At the PBEsol+D3(BJ) level, SiCl₄ in I-43m, #217 shows a V/N of 31 Å³/atom.
At the r2SCAN+D3(BJ) level, C₂N₂S in Pbca, #61 shows a V/N of 17 Å³/atom. In experiments on it, the volume is 18.88 Å³/atom (diffraction).
At the r2SCAN+rVV10 level, ReSnS₄ in C2/m, #12 (at 6 GPa) shows a V/N of 18 Å³/atom.
At the GGA-PBEsol level, AlNiPdTi in P-6m2, #187 (-2% biaxial strain in the (10-10) plane) shows a V/N of 14 Å³/atom.
According to HSE06, WMg₃N₄ in C2/m, #12 (+0.5% biaxial strain in the (001) plane) has a V/N of 12 Å³/atom.
At the r²SCAN level, BaKAs in P-62m, #189 shows a V/N of 35 Å³/atom.
According to PET-OMat-S (machine-learned potential), Ni2AuSn4 in R-3m has a V/N of 20 Å³/atom.
At the r²SCAN level, VWO₄ in I4₁md, #109 shows a V/N of 10 Å³/atom.